MgSe (space group P6_3mc) by MACE-MPA-0+D3(BJ) (machine-learned potential) => average volume per atom 26.1 Å^3/atom
Na3SbO4 (space group P-43n), ε_biax = +1% in the (111) plane by PBEsol => average volume per atom 15.2 Å^3/atom [experiment: unstrained Na3SbO4 (P2/c): volume = 12.21 Å³/atom (diffraction)]
TiMoIr3Co3 (space group P-4m2) by LAK => average volume per atom 13.3 Å^3/atom
Ga3P2As (space group P3m1) by PET-OMat-S (machine-learned potential) => average volume per atom 21.8 Å^3/atom